First-principles data

Formula  Symmetry  System  Theory  Remark  Result  measured
antimony triazide (Sb(N₃)₃)  P1̄  -  r2SCAN+rVV10  -  distance to the convex hull 613 meV/atom; cohesive energy 4.02 eV atom⁻¹; calculated density 2.92 g/cc; formation enthalpy with spin-orbit coupling 0.575 eV atom⁻¹  -
Mg3MoO6  R-3  -  r2SCAN shifted to the HSE06 gap  -  direct absorption onset at α = 1 μm⁻¹ 3.94 eV; calculated onset energy in excess of the band gap Eg 0.12 eV; direct absorption onset at α = 10 μm⁻¹ 4.12 eV; direct absorption coefficient at 589 nm 0.00 per μm; theoretical maximum power conversion efficiency of a 0.5 μm thick solar cell from direct absorption 0.0 %  -
V2MnFeIr2Al2  P-4m2  193Ir Mössbauer spectrum  r²SCAN  -  ⟨δ⟩ relative to Ir metal 1.18 mm/s  -
Ca₂YbTe₃  P3̄m1  -  r2SCAN+rVV10  -  calculated band-gap energy 0.00 eV  -
K3PaBr6  P21/c  -  r2SCAN+rVV10 shifted to the HSE06 gap  -  calculated onset energy in excess of the band gap Eg 0.11 eV; direct absorption onset at α = 10 μm⁻¹ 6.36 eV; direct absorption coefficient at 589 nm 6.6 per μm; theoretical maximum power conversion efficiency of a 0.5 μm thick solar cell from direct absorption 13.8 %  -
Fe₄B₃  C2/c  -  r²SCAN  -  enthalpy of formation -0.22 eV atom⁻¹  -
perovskite NdRhO3  Pnma  -  r2SCAN shifted to the HSE06 gap  -  RI (long-wavelength limit) 2.66; high-frequency relative permittivity 7.07; n(589 nm) 2.95; Δn (long-wavelength limit) 0.112; optical birefringence at 589 nm 0.172; direct absorption onset at α = 1 μm⁻¹ 2.54 eV  -
La₃Cu₃Sb₄  I4̄3d  -  r²SCAN  -  average net Bader charge per La atom 1.53 e; average net Bader charge per Cu atom -0.34 e; average net Bader charge per Sb atom -0.89 e  -
K3Sc3TiS8  R-3m  -  r²SCAN  -  mean K Bader volume 20.9 Å³; mean Sc Bader volume 10.1 Å³; mean Ti Bader volume 9.1 Å³; mean S Bader volume 30.6 Å³  -
CaLaNpO6  P-31c  -  r²SCAN  -  distance to the convex hull 74 meV/atom; cohesive energy 6.21 eV atom⁻¹; calculated density 6.02 g/cc; formation enthalpy with spin-orbit coupling -3.208 eV atom⁻¹  -
RbSb2(C2O4)F5  P212121  -  r2SCAN shifted to the HSE06 gap  -  direct absorption onset at α = 1 μm⁻¹ 4.96 eV; calculated onset energy in excess of the band gap Eg 0.35 eV; direct absorption onset at α = 10 μm⁻¹ 5.95 eV; direct absorption coefficient at 589 nm 0.00 per μm; theoretical maximum power conversion efficiency of a 0.5 μm thick solar cell from direct absorption 0.0 %  -
V₄CoIr₄  I4/mmm  -  r²SCAN  -  vanadium 3d occupation number per atom 3.9; centre of gravity of the occupied V 3d states with respect to the Fermi energy -2.27 eV; cobalt 3d occupation number per atom 7.9; centre of gravity of the occupied Co 3d states with respect to the Fermi energy -1.88 eV; iridium 5d occupation number per atom 7.9; centre of gravity of the occupied Ir 5d states with respect to the Fermi energy -4.02 eV  -
MnFePd4  Cmmm  -  r²SCAN  -  average net Bader charge per Mn atom 0.89 e; average net Bader charge per Fe atom 0.71 e; average net Bader charge per Pd atom -0.40 e  -
LaRh₃Si₂  P6/mmm  -  r²SCAN  metallic, and in good metals electrons carry most of the heat  B/G 1.79; longitudinal wave speed cL 6.09 km s⁻¹; transverse acoustic velocity 3.44 km s⁻¹; vm 3.83 km s⁻¹; ΘD 447 K; minimum lattice contribution to the thermal conductivity 1.1 W/(m·K)  LaRh3Si2 (orthorhombic ErRh3Si2 type, Imma): Debye temperature 428 K (ceramic, calorimetric, low-temperature specific heat)
α-CsReO4  I41/amd  -  r2SCAN shifted to the HSE06 gap  -  refractive index perpendicular to the c axis at 589 nm 1.80; real part of the refractive index for E ∥ c at 589 nm 1.79  -
Fr2KAgF6  Fm-3m  -  r²SCAN  -  Ag spin moment magnitude (with SOC) 0.95 μB; F spin moment magnitude (with SOC) 0.17 μB  -
Ca3Hf3WN8  R-3m  -  r²SCAN  -  B/G 1.35; longitudinal wave speed cL 6.57 km s⁻¹; transverse acoustic velocity 4.01 km s⁻¹; vm 4.43 km s⁻¹; ΘD 557 K; minimum lattice contribution to the thermal conductivity 1.4 W/(m·K)  -
Na₅NpO₆  C2/m  -  r²SCAN  -  energy separation to the next conduction band 0.85 eV; hole effective mass mp* 4.8 m_0; hole density-of-states effective mass 8.8 m_0; Nv at room temperature 6.6e+20 cm⁻³; energy separation ΔE to the next valence band 0.06 eV  -
CaRhSi3  I4mm  -  r²SCAN  -  density of states at the Fermi energy 0.37 per eV per atom  -
SrLa₄P₅  Immm  -  r2SCAN+rVV10  -  plasma energy ħω_p 2.25 eV; root-mean-square Fermi velocity 2.70 ×10⁵ m/s; ρλ 28.8 ×10⁻¹⁶ Ω m²; ωp,min 1.75 eV; largest intraband plasma frequency 2.58 eV; ρλ along the most favorable axis 22.3 ×10⁻¹⁶ Ω m²  -
V₂RhIr₃  Cmmm  -  r²SCAN  -  11 component of the elastic stiffness tensor in Voigt notation 475 GPa; 12 component of the elastic stiffness tensor in Voigt notation 228 GPa; 13 component of the elastic stiffness tensor in Voigt notation 232 GPa; 22 component of the elastic stiffness tensor in Voigt notation 481 GPa; 23 component of the elastic stiffness tensor in Voigt notation 213 GPa; 33 component of the elastic stiffness tensor in Voigt notation 470 GPa  -
Ca₃SiO  Pnma  -  r²SCAN  -  effective mass of electrons along the crystallographic b axis 0.15 m_0; electron effective mass me* along the a direction 0.15 m_0; electron effective mass along the c axis 0.16 m_0  -
Pt₂GaCrO₈  Cmmm  -  r²SCAN  -  Curie temperature TC 69 K; magnetic ordering temperature in the mean-field approximation 143 K; TCW 143 K; bandwidth of the spin-wave dispersion 117 meV  -
zinc diarsenide (ZnAs₂)  I4₁22  -  r2SCAN shifted to the HSE06 gap  -  calculated onset energy in excess of the band gap Eg 0.54 eV; direct absorption onset at α = 10 μm⁻¹ 2.24 eV; direct absorption coefficient at 589 nm 5.7 per μm; theoretical maximum power conversion efficiency of a 0.5 μm thick solar cell from direct absorption 18.1 %  -
Sc6Pd5Ag  Immm  -  r²SCAN  -  reflectivity at 450 nm 22 %; reflectivity at 550 nm 39 %; reflectivity at 633 nm 59 %; reflectivity at 650 nm 61 %  -
LiRuO₂  Pnnm  -  r²SCAN  -  interband contribution to ε2 at 0.5 eV 18; interband contribution to ε2 at 0.75 eV 18; interband contribution to ε2 at 1 eV 8.6; interband contribution to ε2 at 1.25 eV 6.0; interband contribution to ε2 at 1.5 eV 7.0; interband contribution to ε2 at 2 eV 9.6  -
orthorhombic dimanganese boride  Fddd  -  r²SCAN  -  largest sphere-integrated spin magnetisation 2.55 μB  -
Ta₄NiGe  I422  -  r²SCAN  -  magnitude of CQ(Ni) 14.5 MHz; max. NQR freq. (Ni) 7.23 MHz; zz component of the Ge electric-field-gradient tensor in its principal axis system 4.58 ×10²¹ V/m²; EFG asymmetry parameter η at the Ge site 0.00; magnitude of CQ(Ge) 21.7 MHz; max. NQR freq. (Ge) 3.61 MHz  -
Ho3Rh9Sn3Si2  P-62m  -  r²SCAN  -  zz component of the Sn electric-field-gradient tensor in its principal axis system 4.04 ×10²¹ V/m²; EFG asymmetry parameter η at the Sn site 0.54; zz component of the Si electric-field-gradient tensor in its principal axis system -2.09 ×10²¹ V/m²; EFG asymmetry parameter η at the Si site 0.00  -
Sr₂Ni₂As₂N  C2/m  -  r²SCAN  -  lightness (L*) 67; CIELAB red-green coordinate a* 6; CIE b* 5; colour coordinate C* (CIELAB) 8  -
KRu(SO4)2  C2/m  -  r²SCAN  -  conduction-band density-of-states effective mass 21 m_0; NC (300 K) 2.5e+21 cm⁻³; energy separation to the next conduction band of the same spin 1.22 eV; hole effective mass mp* 9.3 m_0; hole density-of-states effective mass 9.1 m_0; Nv at room temperature 6.8e+20 cm⁻³  -
Mg₄Pt₅Ga  P4/mmm  -  r²SCAN  -  enthalpy of formation -0.85 eV atom⁻¹  -